ordered W0.5Mo0.5S2 (P-6m2), (0001) biaxial strain, ε_∥ = +3%, ε_⊥ = 0 by optB88-vdW → electron effective mass m* 0.63 m_0
NbTiLaRbO6 (F-43m), with the lattice vectors of KLaTiNbO6 by GGA-PBEsol → average nearest-neighbor distance 2.125 Å, average distance from the Rb site to its 12 nearest neighbors 2.788 Å
Ga2SbPSe6, two-dimensional (2D) nanosheet by revPBE → calculated E_g^dir 1.188 eV
AlTaTiC (P-6m2), at 8 GPa by LAK → D(E) averaged from about 0.2 eV below to about 0.2 eV above E_F 0.303 states/eV per atom
NiMnP2S6 (C2) by r²SCAN+rVV10 → largest local magnetic moment (spin contribution) 4.321 μB
SnZrSr2O6 (I4/m), ε_biax = +0.75% in the (001) plane by r²SCAN → lattice parameter along the a axis 5.786 Å, lattice parameter c 8.240 Å, ρ 5.793 g/cm^3, average nearest-neighbor distance 2.177 Å, distance from oxygen to the closest atom in its first coordination shell 2.048 Å, distance from oxygen to the furthest atom in its first coordination sphere 2.097 Å
Bi (P4/nmm) by DFT-LDA (remark: doubtful) → cell volume per atom 32.8 Å3/atom; vs measured: Bi (R-3m): volume = 35.07 Å³/atom (78 K, diffraction)
Hf2PbBaO6 (P4/mmm) by r²SCAN+rVV10 → calculated VBM–CBM gap 3.92 eV
Ni2RuCuAl2 (P-4m2), at 20 GPa by GGA-PBEsol → cell volume per atom 13.2 Å3/atom
HfWS2Se2, sheet by GGA-PBE → WF 5.03 eV
AlY3O6 (Cm) by GGA-PBEsol → lattice parameter along the a axis 13.20 Å, b 3.457 Å, lattice parameter c 6.097 Å, ρ 4.658 g/cm^3, average nearest-neighbor distance 2.010 Å, lattice angle β of the conventional cell 92.96 degrees
TaTiGe2Si2 (F222), shear strain of +1.5% between the [010] and [001] directions by PBE+SOC → D(E) averaged from about 0.2 eV below to about 0.2 eV above E_F 0.289 states/eV per atom